First-principles data

- YNbO<sub>4</sub> (space group I4<sub>1</sub>/amd): DFT (PBEsol) hole mass (harmonic mean over directions) 1.493 m_e, shear modulus (Hill average) 42.61 GPa, Young's modulus (Hill average) 115.7 GPa, elastic constant C11 236.0 GPa, elastic constant C12 70.77 GPa
- YGeNO<sub>2</sub> (space group Imma): DFT (PBEsol) calculated smallest direct gap 1.611 eV
- Ba4B2O6BrCl (space group P3m1): HSE06 hybrid DFT highest zone-centre vibration of the computed cell 1235 cm⁻¹, energy of mixing from Ba2BO3Br and Ba2BO3Cl in the P-3m1 structure 1.748 meV/atom
- Cs<sub>3</sub>NaAu<sub>4</sub> (space group Pm-3m): PBEsol+D3 calculated band gap 0.00 eV
- MgZnGe<sub>2</sub>As<sub>4</sub> (space group I-4): r2SCAN+SOC hole mass (harmonic mean over directions) 0.125 m_e
- eta-Ti<sub>3</sub>N<sub>2</sub>: DFT (PBEsol) bulk modulus 211 GPa
- RhSn<sub>2</sub> (space group I4/mcm), (001) in-plane biaxial strain of +2%: vdW-DF-cx density of states within about 0.2 eV of the Fermi level 0.407 states/eV per atom, mean in-plane stress, positive in tension 4.423 GPa
- CsRbCaF4 (space group I4mm): DFT (PBEsol) formation energy -3.24 eV per atom
- orthorhombic Nb₂MnVPt₄ (space group #65): HSE06 hybrid DFT (remark: without LO-TO splitting) highest zone-center phonon frequency 255 cm⁻¹
- AuSnBi (space group F-43m): SCAN calculated band gap 0.00 eV
- SiC (space group P3m1), (11-20) in-plane biaxial strain of -1.5%: r2SCAN meta-GGA (remark: without LO-TO splitting) highest zone-center phonon frequency 977 cm⁻¹ [observed: unstrained SiC (3-layer polytype, F-43m): highest zone-centre phonon 795 cm⁻¹ (Raman)]
- Ag5Sn (space group C2), -1% biaxial strain in the (100) plane: DFT (PBEsol) volume 17.5 Å³ per atom
- MgGa<sub>2</sub>O<sub>4</sub> (space group Cmcm): HSE06+BSE refractive index at 589 nm with excitons 2.007 [observed: MgGa2O4 (spinel, Fd-3m): refractive index 1.869 (single crystal, at 800 nm, ellipsometry)]
- La<sub>4</sub>Sb<sub>2</sub>S<sub>3</sub> (space group P-3m1): DFT-LDA calculated band gap 0.35 eV
- In2Ga3Al2P7 (space group R3m): PET-MAD-S 1.6 (machine-learned potential) (remark: without LO-TO splitting) highest zone-center phonon frequency 459 cm⁻¹
- Sc<sub>2</sub>AgP<sub>2</sub>O (space group C2/m): HSE06 hybrid DFT (remark: doubtful: it includes the strain energy of another functional's geometry) formation energy -1.63 eV per atom
- MgTeO4 (space group I-4): r2SCAN meta-GGA formation energy -1.52 eV per atom
- Lu<sub>4</sub>Au<sub>3</sub>Li (space group P4/mmm): r2SCAN meta-GGA density of states within about 0.2 eV of the Fermi level 0.509 states/eV per atom, shear modulus (Hill average) 36.29 GPa, Young's modulus (Hill average) 92.52 GPa, elastic constant C11 129.0 GPa, elastic constant C12 52.21 GPa, elastic constant C13 43.33 GPa
- Pt3RhCu2Al6 (space group I4mm): WC density of states within about 0.4 eV of the Fermi level 0.348 states/eV per atom
- Pt<sub>2</sub>Pd (space group I4/mmm): PET-MAD-S 1.6 (machine-learned potential) volume 15.2 Å³ per atom
- AgTlSnCl6 (space group P312): DFT-LDA (remark: doubtful: it includes the strain energy of another functional's geometry) formation energy -0.97 eV per atom
- Ta<sub>9</sub>SnPb<sub>2</sub> (space group C2/m): r2SCAN meta-GGA bulk modulus 181 GPa
- skippenite (Bi<sub>2</sub>Se<sub>2</sub>Te) (space group R-3m): HSE06+D3(BJ) calculated smallest direct gap 1.060 eV [observed: Bi2Se2Te (alloy, R-3m): band gap 0.25 eV (ARPES at 10-80 K)]
- LaYRu<sub>2</sub>Si<sub>2</sub> (space group P4mm): PET-OMat-S (machine-learned potential) elastic constant C44 26.27 GPa, Poisson's ratio (Hill average) 0.257, longitudinal speed of sound in a polycrystal 4.438 km/s, transverse speed of sound in a polycrystal 2.538 km/s, elastic Debye temperature 306.3 K
- PtCu (space group P4mm): DFT (PBEsol) formation energy -0.09 eV per atom
- V<sub>2</sub>SSe<sub>2</sub>Te (space group P3m1): r2SCAN+rVV10+SOC density of states within about 0.2 eV of the Fermi level 0.561 states/eV per atom, largest spin moment on one atom 1.451 μB, largest orbital moment on one atom, in size 0.028 μB
- F1 Ge1 N1 Sn1 Sr6 (space group F$\bar{4}$3m), at the lattice parameters of Sr$_6$SnPbNF: r2SCAN meta-GGA calculated smallest direct gap 0.277 eV
- Ag<sub>2</sub>PbS<sub>3</sub> (space group Cmc2<sub>1</sub>): r2SCAN meta-GGA formation energy -0.18 eV per atom
- PdNiAuIn (space group Pmmm), -3% biaxial strain in the (001) plane, other dimensions held: HSE06 hybrid DFT density of states within about 0.2 eV of the Fermi level 0.171 states/eV per atom, energy relative to the unstrained cell 32.88 meV/atom, mean in-plane stress, positive in tension -12.34 GPa
- Pb3Ge2Sn (space group P3m1): r2SCAN+SOC (remark: doubtful: it relaxed to a cell whose proportions differ from the given one's by over 8%) volume 34.1 Å³ per atom
- CaLaRu<sub>2</sub>Sn<sub>2</sub> (space group P4mm), (001) in-plane biaxial strain of +4.5%: HSE06 hybrid DFT calculated band gap 0.00 eV
- Ti<sub>4</sub>N (space group Pm-3m): r2SCAN meta-GGA density of states within about 0.4 eV of the Fermi level 0.944 states/eV per atom